Calculated properties

Within r²SCAN+D3(BJ)-ATM, FrAt (Pm-3m) is found to have a low-frequency dielectric constant of 7.1.
Mg4TiSiO8 (F-43m, No. 216) was studied in DFT-PBEsol, where its low-frequency dielectric constant equals 8.9.
Within SOGGA, CsNO3 (Pmmn) (-1% biaxial strain in the (100) plane) is found to have a low-frequency dielectric constant of 6.4. When unstrained CsNO3 (P31) is measured, the static permittivity is 8.3 (along c, 298 K, at 0.5 MHz).
Within r²SCAN+D3(BJ)-ATM, Rb2K2BeP2 (R3m, No. 160) is found to have a low-frequency dielectric constant of 7.8.
lutetium sulfide (R-3, No. 148) was studied in DFT-PBEsol, where its low-frequency dielectric constant equals 15.3.
Within DFT-PBEsol, Cs2SeCl4Br2 (I4/mmm, No. 139) is found to have a low-frequency dielectric constant of 7.6.
Within DFT-r2SCAN, Cs2GeF2Cl4 (I4/mmm, No. 139) (+2% equibiaxial strain in (001)) is found to have a low-frequency dielectric constant of 5.8.
Within DFT-r2SCAN, Y2BiSbS6 (Pm, No. 6) (remark: doubtful) is found to have a low-frequency dielectric constant of 28.4.
Within DFT-PBEsol, In2Al4P3As3 (P3m1, No. 156) is found to have a low-frequency dielectric constant of 12.0.
Ba2SrLa3N3O3 (Cm) was studied in DFT-r2SCAN, where its low-frequency dielectric constant equals 48.6.
ordered Cs0.5Rb0.5LiSe (P4mm, No. 99) was studied in AM05, where its low-frequency dielectric constant equals 9.2.
RbSc2F7 (Cmmm, No. 65) was studied in DFT-PBEsol, where its low-frequency dielectric constant equals 9.4.
Within DFT-r2SCAN, ordered Mg0.5Cd0.25Zn0.25Te (Cm, No. 8) (-0.75% [010] uniaxial strain) is found to have a low-frequency dielectric constant of 8.8.
Within DFT-PBEsol, HfAuAl (F-43m) (remark: doubtful) is found to have a low-frequency dielectric constant of 24.3.
Within DFT-r2SCAN, BeAg2SiSe4 (I-4, No. 82) is found to have a low-frequency dielectric constant of 9.4.
Within DFT-r2SCAN, AlB4N5 (I-4m2, No. 119) (-0.75% equibiaxial strain in (001)) is found to have a low-frequency dielectric constant of 8.4.
Within DFT-PBEsol, ordered NaLiZnSe0.5S1.5 (Cm, No. 8) is found to have a low-frequency dielectric constant of 10.0.
double perovskite tricalcium tungstate ([100], [010] shear strain component = +2.25%) was studied in DFT-PBEsol, where its low-frequency dielectric constant equals 27.8. In the lab, unstrained Ca3WO6 (P21/c) shows a static permittivity of 15.3 (polycrystal, microwave dielectric measurement).
Within DFT-r2SCAN, Ba3Ca2SnS6 (C2) is found to have a low-frequency dielectric constant of 22.3.
LaYV2O8 (I-4, No. 82) was studied in DFT-r2SCAN, where its low-frequency dielectric constant equals 17.0.
Within DFT-PBEsol, SrCa3S4 (P4/mmm) (-0.75% uniaxial strain along [110]) is found to have a low-frequency dielectric constant of 12.2.
calcium tungstate (P2/c, No. 13) (+0.8% equibiaxial strain in (100)) was studied in DFT-r2SCAN, where its low-frequency dielectric constant equals 13.8. When unstrained CaWO4 (I41/a) is measured, the static permittivity is 10 (ceramic, microwave frequency, sintered 1150 C).
YScAl2N4 (C2/m) (-1.2% biaxial strain in the (010) plane) was studied in DFT-PBEsol, where its low-frequency dielectric constant equals 34.1.
CaZnF4 (I41/a) was studied in DFT-r2SCAN, where its low-frequency dielectric constant equals 12.4.
Within DFT-PBEsol, Mg2Si2P2SbAs (P1) (remark: doubtful) is found to have a low-frequency dielectric constant of 13.1.
Within DFT-PBEsol, titanium dioxide (Pmmn, No. 59) is found to have a low-frequency dielectric constant of 27.4. In experiments on TiO2 (rutile, P42/mnm), the static permittivity is 173 (single crystal, along the principal crystal axis).
Within DFT-PBEsol, LiHF2 (R-3m) (remark: doubtful: two programs disagree under PBEsol) is found to have a low-frequency dielectric constant of 8.4.
RbBaSb (P4/nmm) was studied in DFT-PBEsol (remark: doubtful), where its low-frequency dielectric constant equals 9.8.
Within DFT-PBEsol, ScAlTe3 (P21/m) (remark: doubtful) is found to have a low-frequency dielectric constant of 12.0.
Within DFT-PBEsol, Hf2N2S (I4/mmm, No. 139) is found to have a low-frequency dielectric constant of 15.7.
KHg2InSe4 (I222, No. 23) was studied in DFT-r2SCAN, where its low-frequency dielectric constant equals 9.3.
BeAl2Te4 (I-4, No. 82) was studied in DFT-PBEsol, where its low-frequency dielectric constant equals 10.4.